* monoclinic C5Nb6 [C2/m, no. 12], [100] axis strained by +2.4%, remaining dimensions unchanged: PBEsol DOS near EF (about ±0.4 eV) 0.357 states/eV per atom
* alpha-MoSi2 [I4/mmm]: PBEsol lowest q = 0 optical phonon frequency ν_opt (minus sign if imaginary) 278.6 cm-1
* C7Ta5W2 [R-3m, no. 166]: r2SCAN+D3(BJ)-ATM V/N 10.8 Å^3/atom
* GeN8PbSi4 [Pm, no. 6]: GFN1-xTB (tight binding) (remark: without LO-TO splitting) ω_max(Γ) 987 cm-1
* ordered Ti0.5Zr0.5S2 [P3m1, no. 156], uniaxial strain ∥ [11-20]: +1.5%: GLLB-SC hole effective mass (harmonic mean over directions) 0.671 m_e
* ilmenite-type magnesium metagermanate [R-3, no. 148], external pressure of 3 GPa: GLLB-SC calculated energy gap 6.90 eV [expt.: MgGeO3 (Pbca) at ambient pressure: optical gap = 5.68 eV (polycrystal, 295 K, diffuse reflectance)]
* 3R-tantalum disulfide: PBE+D3(BJ) D_calc 7.248 g/cm3, average distance from each atom to its closest neighbor 2.466 Å, a 3.300 Å, c lattice constant 17.86 Å, minimum distance from Ta to any other atom 2.465 Å [expt.: a = 3.32, c = 17.94 Å (3-layer polytype, powder X-ray diffraction); TaS2 (phase not stated): density = 6.86 g/cm³]
* CrVO4-type O4PV, under biaxial strain of -2.25% in the (001) plane: PBEsol V/N 10.4 Å^3/atom [expt.: unstrained O4PV (Cmcm): volume = 10.65 Å³/atom (diffraction)]
* NiAs-type magnesium telluride: PBEsol a 4.180 Å, c lattice constant 6.812 Å, D_calc 4.894 g/cm3, average distance from each atom to its closest neighbor 2.954 Å, min. Te–1NN distance 2.954 Å, maximum first-shell bond length around tellurium 2.954 Å [expt.: MgTe (wurtzite, P63mc): density = 3.86 g/cm³ (calculated density)]
* Ga2Se3TeTl2 [P3m1, no. 156]: MS2 DOS near EF (about ±0.4 eV) 0.087 states/eV per atom
* GeO8SiSn2 [C2, no. 5]: PBE (remark: doubtful) hole effective mass (harmonic mean over directions) 3.672 m_e
* ordered In0.5Ga0.5Se, free-standing 2D crystal: HSE06@PBE calculated energy gap 2.44 eV
* MgS6Zn5 [Cm, no. 8], [001] axis strained by +3%, remaining dimensions unchanged: PBE average distance from each atom to its closest neighbor 2.388 Å, min. S–1NN distance 2.375 Å, maximum first-shell bond length around sulfur 2.485 Å
* O6PbSrTi2 [P4/mmm, no. 123]: B3LYP calculated direct band gap 3.741 eV
* HfTa2C3 [Immm]: LDA formation energy -0.83 eV per atom
* AgTe [Pnma, no. 62], under biaxial strain of -1.2% in the (001) plane: PBE maximum first-shell bond length around tellurium 3.383 Å, εzz (z normal to the (001) plane) 1.545 %
* Pb6S2SeTe3 [P31m, no. 157]: r2SCAN electron effective mass 0.59 m_e
* AgF12Li3Mn2 [P-3, no. 147]: PBE+U maximum site-projected spin moment 3.040 μB
* Pb3Se2Te [P-3m1, no. 164], under biaxial strain of +1.5% in the (0001) plane: r2SCAN V/N 31.4 Å^3/atom
* N3Ti2W [I4/mmm, no. 139]: PBEsol D_calc 9.344 g/cm3, average distance from each atom to its closest neighbor 2.093 Å, a 3.001 Å, c lattice constant 12.70 Å, ⟨d⟩ from the W site to its 6 NNs 2.128 Å
* O4Sn3Zn [Pmm2, no. 25]: MACE-MPA-0+D3(BJ) (machine-learned potential) V/N 18.0 Å^3/atom
* Ba2O6TiZr [Fm-3m, no. 225], uniaxial strain ∥ [110]: +0.5%: PBE0+D3(BJ) calculated direct band gap 4.642 eV
* AuBiCoIn [Pmn2_1, no. 31], [001]–[010] shear strain: +1.5%: LDA DOS near EF (about ±0.2 eV) 0.630 states/eV per atom
* Li2HfWO6 [C2]: LDA (remark: doubtful: it includes the strain energy of another functional's geometry) formation energy -2.82 eV per atom